tetragonal ordered ZnS₀.₅Se₀.₅ [#115] by MACE-MPA-0 (machine-learned potential) => compression modulus 63 GPa
LiRhPtBi [F-43m], at 9 GPa by PBEsol => calculated E_gap 0.00 eV
orthorhombic InGaAlP₃ [#44] by PBE (remark: doubtful) => conduction-band effective mass 0.17 m₀
cubic MoIr [#221] by WC => mean density of states in a window of roughly ±0.2 eV centred on E_F 1.946 states/eV per atom, average Fermi velocity 3.949 10⁵ m/s
NaMnBi [P4/nmm], +1.5% biaxial strain in the (110) plane by vdW-DF-cx => largest on-site spin moment 4.182 μB; vs measured: unstrained NaMnBi (P4/nmm): ordered moment 4.5 μB (for Mn, give or take 0.1, at 16 K, by neutron diffraction)
tetragonal Gd₂NClI₂ [#115] by SevenNet-l3i5 (machine-learned potential) => heat of formation -1.21 eV atom⁻¹
tetragonal Ca₂ZrSnO₆ [#123] by rigid-ion Morse (force field) => volume 13.5 Å³ per atom
rhombohedral ordered PbS₀.₅Se₀.₅ [#166], at 0.5 GPa by PBE => volume 28.6 Å³ per atom